Calculated properties

- cubic potassium antimonide [Fm-3m], 1.5 GPa: DFT (PBEsol) (remark: without LO-TO splitting) highest zone-center phonon frequency 130 cm-1
- InLiO [P4/mmm], (001) in-plane biaxial strain of -1.5%: DFT (PBEsol) (remark: without LO-TO splitting) highest zone-center phonon frequency 373 cm-1
- AlBGa4Sb6 [Cm]: MACE-MPA-0 (machine-learned potential) (remark: without LO-TO splitting) highest zone-center phonon frequency 436 cm-1
- rutile germanium dioxide [P4_2/mnm], (001) in-plane biaxial strain of +1.2%: DFT (PBEsol) (remark: without LO-TO splitting) highest zone-center phonon frequency 796 cm-1; vs experiment: unstrained GeO2 (rutile, P42/mnm): highest zone-centre phonon = 870 cm⁻¹ (single crystal, nonpolarized backscattering Raman)
- carbon, 2D slab: revPBE+D3(BJ) (remark: without LO-TO splitting) highest zone-center phonon frequency 1548 cm-1
- Ge3Si [P3m1]: GFN1-xTB (tight binding) (remark: without LO-TO splitting) highest zone-center phonon frequency 324 cm-1
- indium fluoride [R-3c], 5 GPa: r2SCAN meta-GGA (remark: without LO-TO splitting) highest zone-center phonon frequency 601 cm-1
- iron diphosphide [Pnnm], in the FeAs2 lattice: DFT (PBEsol) (remark: without LO-TO splitting) highest zone-center phonon frequency 383 cm-1
- Fe3Co4PtPd4 [Pmm2]: EAM (force field) (remark: without LO-TO splitting) highest zone-center phonon frequency 261 cm-1
- Cd4S3Se [P3m1]: PBE+D3(BJ) (remark: without LO-TO splitting) highest zone-center phonon frequency 306 cm-1
- As2InPZn3 [P-6m2]: PET-OMat-S (machine-learned potential) (remark: without LO-TO splitting) highest zone-center phonon frequency 335 cm-1
- BaSrZr2Se6 [P-6m2]: SevenNet-0 (machine-learned potential) (remark: without LO-TO splitting) highest zone-center phonon frequency 257 cm-1
- Au3CuSi4 [P2/m]: PET-MAD-S 1.6 (machine-learned potential) (remark: without LO-TO splitting) highest zone-center phonon frequency 316 cm-1
- Cd3Y [Fm-3m]: SevenNet-0 (machine-learned potential) (remark: without LO-TO splitting) highest zone-center phonon frequency 127 cm-1
- ilmenite-type zinc metasilicate: DFT (PBE) (remark: without LO-TO splitting) highest zone-center phonon frequency 750 cm-1
- B2NP [R3m], +1.6% biaxial strain in (11-20), no Poisson relaxation: DFT (PBEsol) (remark: without LO-TO splitting) highest zone-center phonon frequency 942 cm-1